Computed values

[LDA] hexagonal TaNbC2 (P-6m2): formation energy = -0.43 eV atom⁻¹
[MACE-MPA-0 (machine-learned potential)] Ca2TiReO6 (Fm-3m): formation energy = -2.66 eV atom⁻¹
[PET-OMat-S (machine-learned potential)] tetragonal NbNi9In2 (P4/mmm): formation energy = -0.16 eV atom⁻¹
[MACE-MPA-0 (machine-learned potential)] rhombohedral RbLuAsI (R3m), at 2 GPa: atomic volume = 32.3 A^3/atom
[GGA-PBE] rock-salt HfN (Fm-3m): near-Fermi-level density of states (DOS, window half-width ≈ 0.2 eV) = 0.313 states/eV per atom, average electron speed at the Fermi level = 10.66 10⁵ m/s
[HSE06@PBE] tetragonal Pb2SnZrO6 (P4/mmm): calculated Eg^dir = 3.581 eV
[PET-OMat-S (machine-learned potential)] Sc2Ni2SnS (R3m), +1% biaxial strain in the (0001) plane: E_strain = 2.153 meV atom⁻¹, direction-averaged in-plane stress σip (positive for tension) = 1.893 GPa
[HSE06@PBE] monoclinic Ru2GeSi (P21), uniaxial [001] strain of +0.8% (remark: doubtful: the step to a band edge, which was taken from another method's bands, may not hold here): calculated Eg^dir = 0.362 eV; vs experiment: unstrained RuSi0.5Ge0.5 (alloy, P213): band gap 0.2 eV (electrical transport)
[GGA-PBE] orthorhombic TaNbP2 (Imm2): atomic volume = 16.0 A^3/atom
[r²SCAN] orthorhombic Na2PbPBr (Cmmm) (remark: doubtful): near-Fermi-level density of states (DOS, window half-width ≈ 0.2 eV) = 0.151 states/eV per atom
[LAK] orthorhombic HfV2Si3 (Cmmm): near-Fermi-level density of states (DOS, window half-width ≈ 0.2 eV) = 0.533 states/eV per atom
[GGA-PBEsol] Ag2InScO4 (P-3m1): formation energy = -1.72 eV atom⁻¹
[rev-vdW-DF2] monoclinic CoMoS2Se2 (Cm): near-Fermi-level density of states (DOS, window half-width ≈ 0.2 eV) = 0.692 states/eV per atom
[r²SCAN] rhombohedral ScAlO3 (R3c) (remark: doubtful): me* = 2.69 m₀
[GGA-PBE] orthorhombic RuPdPtNi (Pmmm): near-Fermi-level density of states (DOS, window half-width ≈ 0.2 eV) = 1.647 states/eV per atom, average electron speed at the Fermi level = 2.799 10⁵ m/s
[GGA-PBEsol] tetragonal Mg2PdZn (P4/mmm) (remark: doubtful): average electron speed at the Fermi level = 9.670 10⁵ m/s
[GGA-PBEsol] BiSbI6, sheet: E_vac − E_VBM = 6.22 eV
[GGA-PBEsol] tetragonal ZrAgGe (I4/mmm), uniaxial [110] strain of -0.5%: mean ε_trans = 0.088 %
[PET-OMat-S (machine-learned potential)] cubic PbGe (F-43m), same cell size and shape as SnGe: GH = 20.91 GPa, Hill-averaged Young's modulus = 56.31 GPa, stiffness matrix element C11 = 77.68 GPa, stiffness matrix element C12 = 52.88 GPa, stiffness matrix element C44 = 29.68 GPa
[AM05] tetragonal TaNbRu2 (P4/mmm), (001) biaxial strain, ε = -3.6%: direction-averaged in-plane stress σip (positive for tension) = -12.49 GPa
[PBE+D3(BJ)] W2MoReS8 (Pmm2), +1.5% uniaxial strain along [100]: cell parameter a = 3.186 angstrom, b-axis length = 12.07 angstrom, cell parameter along the c axis = 5.444 angstrom, theoretical density = 7.192 g cm⁻³, mean distance to the closest neighbouring atom = 2.395 angstrom, minimum first-shell coordination distance d_min of Re = 2.363 angstrom
[GGA-PBE] h-ScN (P63/mmc): theoretical density = 3.621 g cm⁻³, mean distance to the closest neighbouring atom = 2.151 angstrom, cell parameter a = 3.725 angstrom, cell parameter along the c axis = 4.500 angstrom, average nearest-neighbor distance at the 4-coordinate Sc site = 2.176 angstrom; vs experiment: ScN (NaCl type, Fm-3m): density 4.34 g/cm³ (298 K)
[r²SCAN] monoclinic HfTi3Si4 (Pm), (001) biaxial strain, ε = +1%: near-Fermi-level density of states (DOS, window half-width ≈ 0.2 eV) = 0.261 states/eV per atom
[PET-OMat-S (machine-learned potential)] cubic AuCd (Pm-3m), same cell size and shape as AuZn: bulk elastic modulus = 237 GPa
[CHGNet 0.3.0 (machine-learned potential)] NaLaZn2Cd2P4 (Pm), +3% uniaxial strain along [010]: E_strain = 2.582 meV atom⁻¹, axial stress under uniaxial loading (tensile positive) = 1.184 GPa
[GGA-PBE] monoclinic Ni2AuAg (C2/m), AFM, alternating (010) planes: magnetic moment per atom = 0.00 μ_B/atom
[r²SCAN] orthorhombic TiMoSi2 (Pmm2), (001) biaxial strain, ε = +0.75%: atomic volume = 14.6 A^3/atom
[GGA-PBEsol] tetragonal ZrCu (P4/nmm): near-Fermi-level density of states (DOS, window half-width ≈ 0.2 eV) = 0.591 states/eV per atom, average electron speed at the Fermi level = 4.728 10⁵ m/s, isotropically averaged Drude plasma energy = 5.041 eV, intraband plasma frequency ωp (E ∥ ab) = 5.277 eV, c-axis unscreened plasma energy = 4.533 eV, directionally averaged resistivity–mean free path product = 10.41 10⁻¹⁶ Ω m²
[AM05] tetragonal Sr2SnTiO6 (P4/mmm): calculated band-gap energy = 1.85 eV
[GGA-PBEsol] rhombohedral YNbCS (R3m): atomic volume = 15.4 A^3/atom
[LAK] BSb, sheet: formation energy = 0.82 eV atom⁻¹
[GGA-PBE] orthorhombic In2GaAs3 (Imm2): lowest zone-center optical phonon frequency (negative if imaginary) = 50.47 1/cm